DFT results

PET-OMAD-S+D3(BJ) (machine-learned potential) run on aluminum antimonide (AlSb) finished: longitudinal speed of sound in a polycrystal = 4.700 km/s, transverse speed of sound in a polycrystal = 2.626 km/s, elastic Debye temperature = 286.0 K [experimental value: longitudinal speed of sound 4.85 km/s (298 K), transverse speed of sound 2.84 km/s, Debye temperature 295.4 K (zincblende, from elastic constants, referred to 0 K)]
PBE0@PBE run on ordered Cd₀.₇₅Hg₀.₂₅SbS₂Cl in Pm finished: theoretical band gap = 2.94 eV
DFT-LDA run on L21 TiCo₂Sn finished: density of states within about 0.2 eV of the Fermi level = 0.776 states/eV per atom, mean Fermi velocity = 2.008 10⁵ m/s, spin polarisation near the Fermi level = -12.48 %, largest spin moment on one atom = 0.865 μB [experimental value: ordered moment 1.03 μB (for Co, Moment per Co)]
GGA-PBEsol run on silicon carbide (SiC) in C2 finished: volume = 10.6 Å³/atom [experimental value: SiC (R3m): volume 10.36 Å³/atom (diffraction)]
SevenNet-l3i5+D3(BJ) (machine-learned potential) run on Na2TaNbO6 in R3 (remark: doubtful: the cell and its end members may not have kept one structure) finished: energy of mixing from NaNbO3 and NaTaO3 in the R3c structure = 2.846 meV/atom
GGA-PBE run on ordered Hf₀.₅Zr₀.₅S₂ in P2₁/m, (010) face, 7.5 Å thick film finished: electron affinity = 4.40 eV
DFT-LDA run on Ta₂V in Fmmm finished: density of states within about 0.2 eV of the Fermi level = 1.445 states/eV per atom, mean Fermi velocity = 4.072 10⁵ m/s
r²SCAN run on InGa3AlP5 in R3m, (11-20) surface, 7.8 Å film finished: theoretical smallest direct gap = 1.902 eV
SevenNet-0 (machine-learned potential) run on AgCuAl₂ in P6̄m2, (112̄0) face, 5.7 Å thick film finished: surface energy = 0.85 J/m2
r²SCAN run on ordered Ge₀.₅SiSn₀.₅C in P3m1, B_C center (site 4 of 4), 1 of 12 replaced finished: density of states within about 0.4 eV of the Fermi level = 0.054 states/eV per atom
MACE-MPA-0 (machine-learned potential) run on YNi₂Si₂ in I4/mmm, (100) face, 7.9 Å thick film finished: surface energy = 1.69 J/m2
DFT-LDA run on Cu in Fm-3m finished: density of states within about 0.4 eV of the Fermi level = 0.304 states/eV per atom, Drude plasma energy (mean over directions) = 9.275 eV, resistivity times mean free path, ρλ (mean over directions) = 6.554 10⁻¹⁶ Ω m² [experimental value: plasma energy 9.3 eV (bulk, Drude parameter)]
GGA-PBE run on tantalum disilicide (TaSi₂) in I4/mmm, (001) face, 16.3 Å thick film finished: density of states at the Fermi level = 0.312 states/eV per atom
HSE run on ordered Ba₀.₅Sr₀.₅RuO₃ in Amm2 finished: largest spin moment on one atom = 1.169 μB
BLYP run on Ta₂NbN₃ in Pmc2₁, neutral Bᵢ center, 24-atom supercell finished: density of states within about 0.4 eV of the Fermi level = 0.244 states/eV per atom
r2SCAN+SOC run on Ti₅Nb in P6/mmm, neutral Nb_Ti center (14-fold site), 36-atom supercell finished: density of states within about 0.4 eV of the Fermi level = 1.177 states/eV per atom